How well do first-principles methods describe TiPdGe (P-62m)?

Lattice constant c. Calculations give 3.687 Å with PBEsol, 3.726 Å with PBE and 3.716 Å with r2SCAN. In the lab it is 3.7 Å (X-ray diffraction).

Lattice constant a. Calculations give 6.554 Å with PBEsol, 6.65 Å with PBE and 6.594 Å with r2SCAN. Measurements give 6.603 Å (X-ray diffraction).

Volume. Calculations give 15.23 Å³/atom with AM05, 15.85 Å³/atom with PBE, 15.54 Å³/atom with r2SCAN+SOC, 15.4 Å³/atom with r2SCAN+rVV10, 15.48 Å³/atom with vdW-DF3-opt2, 15.23 Å³/atom with PET-OMAD-S (machine-learned potential), 15.86 Å³/atom with PET-OMat-S (machine-learned potential), 15.95 Å³/atom with SevenNet-0 (machine-learned potential), 15.29 Å³/atom with mBEEF, 15.54 Å³/atom with PET-MAD-S 1.6 (machine-learned potential), 15.25 Å³/atom with PBEsol, 15.54 Å³/atom with r2SCAN, 15.42 Å³/atom with HSE06 and 14.95 Å³/atom with LDA. Measurements give 15.52 Å³/atom (293 K, diffraction).